At the r2SCAN+U level, β-vanadium oxysulfate (absolute temperature 300 K) shows a lattice component of thermal conductivity (κl) of 4.4 W/m-K, a lattice contribution to thermal conductivity in the isotopically pure limit of 4.4 W/m-K, a polycrystalline lattice thermal conductivity (100 nm grain size) of 3.5 W/m-K, a phonon thermal diffusivity Dph of 1.9 mm²/s and a heat-capacity-weighted phonon–phonon linewidth in per cent of frequency of 2.2.
At the DFT (r2SCAN) level, CuF3 [Im-3] (at 300 K) shows a lattice component of thermal conductivity (κl) of 8.0 W/m-K, a polycrystalline lattice thermal conductivity (100 nm grain size) of 6.3 W/m-K and a phonon thermal diffusivity Dph of 2.8 mm²/s.
At the DFT (r2SCAN) level, CaCuP₄O₁₂ [C2/c, #15] (absolute temperature 300 K) shows a lattice thermal conductivity along [010] of 2.1 W/m-K.
According to DFT (r2SCAN), barium magnesium diphosphate [P2₁/c, #14] (absolute temperature 300 K) has a lattice component of thermal conductivity (κl) of 1.5 W/m-K, a lattice contribution to thermal conductivity in the isotopically pure limit of 1.5 W/m-K, a phonon thermal diffusivity Dph of 0.74 mm²/s and a heat-capacity-weighted phonon–phonon linewidth in per cent of frequency of 3.0.
At the DFT (r2SCAN) level, lithium dihydrogen phosphite [Pna2₁, #33] (absolute temperature 300 K) shows a lattice contribution to the thermal conductivity parallel to a of 2.6 W/m-K, a lattice thermal conductivity along [010] of 2.9 W/m-K and a phonon thermal conductivity parallel to c of 4.0 W/m-K.
At the DFT (r2SCAN) level, CsMn(CN)₃ [Fm3̄m, #225] (absolute temperature 600 K) shows a lattice component of thermal conductivity (κl) of 2.4 W/m-K, a lattice contribution to thermal conductivity in the isotopically pure limit of 2.4 W/m-K, a polycrystalline lattice thermal conductivity (100 nm grain size) of 2.3 W/m-K, a phonon thermal diffusivity Dph of 1.1 mm²/s and a heat-capacity-weighted phonon–phonon linewidth in per cent of frequency of 4.0.
At the r2SCAN+rVV10 level, palladium dinitrate [P2₁/c, #14] (absolute temperature 300 K) shows a lattice component of thermal conductivity (κl) of 3.2 W/m-K, a lattice contribution to thermal conductivity in the isotopically pure limit of 3.2 W/m-K, a polycrystalline lattice thermal conductivity (100 nm grain size) of 2.6 W/m-K, a phonon thermal diffusivity Dph of 1.5 mm²/s and a heat-capacity-weighted phonon–phonon linewidth in per cent of frequency of 1.8.
According to r2SCAN+rVV10, LiOH·H₂O [C2/m, #12] (absolute temperature 300 K) has a lattice component of thermal conductivity (κl) of 6.9 W/m-K, a lattice contribution to thermal conductivity in the isotopically pure limit of 6.9 W/m-K, a phonon thermal diffusivity Dph of 2.5 mm²/s and a heat-capacity-weighted phonon–phonon linewidth in per cent of frequency of 2.9.
At the DFT (r2SCAN) level, poitevinite (CuSO₄·H₂O) (absolute temperature 300 K) shows a lattice component of thermal conductivity (κl) of 2.7 W/m-K and a heat-capacity-weighted phonon–phonon linewidth in per cent of frequency of 3.1.
According to DFT (r2SCAN), AgAlSi₃O₈ [P1̄, #2] (absolute temperature 300 K) has a lattice contribution to the thermal conductivity parallel to a of 1.9 W/m-K.
According to r2SCAN+U, FeVMoO₇ [P1̄, #2] (absolute temperature 300 K) has a lattice contribution to the thermal conductivity parallel to a of 2.5 W/m-K, a lattice thermal conductivity along [010] of 1.4 W/m-K and a phonon thermal conductivity parallel to c of 1.9 W/m-K.
At the DFT (r2SCAN) level, cesium dodecachloro-closo-dodecaborate [R3̄, #148] (absolute temperature 300 K) shows a lattice contribution to the thermal conductivity parallel to a of 0.20 W/m-K, a lattice thermal conductivity along [010] of 0.20 W/m-K and a phonon thermal conductivity parallel to c of 0.14 W/m-K.
At the r2SCAN+U level, MgMnP₂O₇ [C2, #5] (absolute temperature 300 K) shows a lattice component of thermal conductivity (κl) of 1.7 W/m-K, a lattice contribution to thermal conductivity in the isotopically pure limit of 1.7 W/m-K, a polycrystalline lattice thermal conductivity (100 nm grain size) of 1.7 W/m-K and a phonon thermal diffusivity Dph of 0.70 mm²/s.
At the DFT (r2SCAN) level, CuRhF₆ [R3̄, #148] (absolute temperature 600 K) shows a lattice component of thermal conductivity (κl) of 5.1 W/m-K, a lattice contribution to thermal conductivity in the isotopically pure limit of 5.1 W/m-K, a polycrystalline lattice thermal conductivity (100 nm grain size) of 4.3 W/m-K, a phonon thermal diffusivity Dph of 1.5 mm²/s, a CV per unit volume of 3.43 MJ/(m³ K) and a heat-capacity-weighted phonon–phonon linewidth in per cent of frequency of 5.7.
According to DFT (r2SCAN), CsCaP₃O₉ [Pnma, #62] (absolute temperature 300 K) has a lattice thermal conductivity along [010] of 0.93 W/m-K and a phonon thermal conductivity parallel to c of 0.86 W/m-K.
At the DFT (r2SCAN) level, silicon(IV) oxide [P2₁/c, #14] (absolute temperature 300 K) shows a lattice contribution to the thermal conductivity parallel to a of 3.9 W/m-K, a lattice thermal conductivity along [010] of 5.7 W/m-K and a phonon thermal conductivity parallel to c of 4.4 W/m-K. As measured, SiO2 (hexagonal) has a thermal conductivity of 6.8 W/(m K) (in the basal plane, 298 K). As measured, SiO2 (phase not stated) has a thermal conductivity of 10.7 W/(m K) (single crystal, along c, 323 K).
At the r2SCAN+U level, GeVO₄ [I4̄, #82] (absolute temperature 600 K) shows a lattice contribution to the thermal conductivity parallel to a of 2.4 W/m-K, a lattice thermal conductivity along [010] of 2.4 W/m-K and a phonon thermal conductivity parallel to c of 1.8 W/m-K.
According to DFT (r2SCAN), CdThMo3O12 [P63/m] (at 300 K) has a lattice component of thermal conductivity (κl) of 1.6 W/m-K, a lattice contribution to thermal conductivity in the isotopically pure limit of 1.6 W/m-K, a polycrystalline lattice thermal conductivity (100 nm grain size) of 1.4 W/m-K, a phonon thermal diffusivity Dph of 0.80 mm²/s and a heat-capacity-weighted phonon–phonon linewidth in per cent of frequency of 3.6.
At the DFT (r2SCAN) level, basic copper phosphate [P2₁/c, #14] (absolute temperature 300 K) shows a lattice contribution to the thermal conductivity parallel to a of 1.2 W/m-K and a phonon thermal conductivity parallel to c of 1.3 W/m-K.
At the DFT (r2SCAN) level, germanium oxide [I4̄m2, #119] (absolute temperature 300 K) shows a lattice component of thermal conductivity (κl) of 9.7 W/m-K, a lattice contribution to thermal conductivity in the isotopically pure limit of 9.9 W/m-K, a polycrystalline lattice thermal conductivity (100 nm grain size) of 6.7 W/m-K, a phonon thermal diffusivity Dph of 5.8 mm²/s and a heat-capacity-weighted phonon–phonon linewidth in per cent of frequency of 1.4. Experiment gives GeO2 (P42/mnm) a thermal conductivity of 52.9 W/(m K) (film, 1100 nm, along c, 300 K, time-domain thermoreflectance).
According to DFT (r2SCAN), Ba2Sc2(B2O5)(BO3)2 [C2/c] (at 300 K) has a lattice component of thermal conductivity (κl) of 1.7 W/m-K, a lattice contribution to thermal conductivity in the isotopically pure limit of 1.8 W/m-K, a polycrystalline lattice thermal conductivity (100 nm grain size) of 1.5 W/m-K, a phonon thermal diffusivity Dph of 0.79 mm²/s and a heat-capacity-weighted phonon–phonon linewidth in per cent of frequency of 2.9.
According to r2SCAN+U+rVV10, K2Ni(CO3)2·4H2O [P21/c] (at 300 K) has a lattice contribution to the thermal conductivity parallel to a of 1.3 W/m-K, a lattice thermal conductivity along [010] of 1.6 W/m-K and a phonon thermal conductivity parallel to c of 1.5 W/m-K.
At the DFT (r2SCAN) level, Na₂BO₂(OH) [Pnma, #62] (absolute temperature 300 K) shows a lattice contribution to the thermal conductivity parallel to a of 3.0 W/m-K, a lattice thermal conductivity along [010] of 3.6 W/m-K and a phonon thermal conductivity parallel to c of 1.5 W/m-K.
According to DFT (r2SCAN), moganite-type aluminum orthophosphate (absolute temperature 300 K) has a lattice component of thermal conductivity (κl) of 4.9 W/m-K, a lattice contribution to thermal conductivity in the isotopically pure limit of 4.9 W/m-K, a polycrystalline lattice thermal conductivity (100 nm grain size) of 3.7 W/m-K, a phonon thermal diffusivity Dph of 2.5 mm²/s and a heat-capacity-weighted phonon–phonon linewidth in per cent of frequency of 1.6.
According to DFT (r2SCAN), KZn(CO₃)F [P6̄c2, #188] (absolute temperature 300 K) has a lattice component of thermal conductivity (κl) of 1.6 W/m-K, a lattice contribution to thermal conductivity in the isotopically pure limit of 1.6 W/m-K, a polycrystalline lattice thermal conductivity (100 nm grain size) of 1.5 W/m-K, a phonon thermal diffusivity Dph of 0.69 mm²/s and a heat-capacity-weighted phonon–phonon linewidth in per cent of frequency of 5.7.
At the DFT (r2SCAN) level, Ba₄Mg(CN₂)₄F₂ [P2₁/c, #14] (absolute temperature 300 K) shows a lattice contribution to the thermal conductivity parallel to a of 1.5 W/m-K, a lattice thermal conductivity along [010] of 1.6 W/m-K and a phonon thermal conductivity parallel to c of 1.7 W/m-K.
At the DFT (r2SCAN) level, CaB5O7F3 [Cmc21] (at 300 K) shows a lattice component of thermal conductivity (κl) of 2.5 W/m-K, a lattice contribution to thermal conductivity in the isotopically pure limit of 2.6 W/m-K, a polycrystalline lattice thermal conductivity (100 nm grain size) of 2.2 W/m-K, a phonon thermal diffusivity Dph of 1.1 mm²/s and a heat-capacity-weighted phonon–phonon linewidth in per cent of frequency of 2.0.
According to DFT (r2SCAN), Ag₂Al₂SnS₆ [C2/m, #12] (absolute temperature 300 K) has a lattice component of thermal conductivity (κl) of 3.0 W/m-K, a lattice contribution to thermal conductivity in the isotopically pure limit of 3.1 W/m-K, a polycrystalline lattice thermal conductivity (100 nm grain size) of 2.4 W/m-K, a phonon thermal diffusivity Dph of 1.8 mm²/s and a heat-capacity-weighted phonon–phonon linewidth in per cent of frequency of 4.7.
According to DFT (r2SCAN), VSbO5 [C2/c] (at 600 K) has a lattice component of thermal conductivity (κl) of 2.4 W/m-K, a lattice contribution to thermal conductivity in the isotopically pure limit of 2.4 W/m-K, a polycrystalline lattice thermal conductivity (100 nm grain size) of 2.2 W/m-K, a phonon thermal diffusivity Dph of 0.92 mm²/s and a heat-capacity-weighted phonon–phonon linewidth in per cent of frequency of 5.3.
According to r2SCAN+rVV10, RbPbPS4 [P212121] (at 300 K) has a lattice contribution to the thermal conductivity parallel to a of 0.35 W/m-K, a lattice thermal conductivity along [010] of 0.60 W/m-K and a phonon thermal conductivity parallel to c of 0.27 W/m-K.
According to DFT (r2SCAN), calcium metavanadate [C2/c, #15] (absolute temperature 300 K) has a lattice contribution to the thermal conductivity parallel to a of 2.4 W/m-K, a lattice thermal conductivity along [010] of 1.8 W/m-K and a phonon thermal conductivity parallel to c of 4.6 W/m-K.
According to r2SCAN+rVV10, GeOSe [P2₁/c, #14] (absolute temperature 300 K) has a lattice component of thermal conductivity (κl) of 2.3 W/m-K, a lattice contribution to thermal conductivity in the isotopically pure limit of 2.4 W/m-K, a polycrystalline lattice thermal conductivity (100 nm grain size) of 2.1 W/m-K, a phonon thermal diffusivity Dph of 1.5 mm²/s and a heat-capacity-weighted phonon–phonon linewidth in per cent of frequency of 2.2.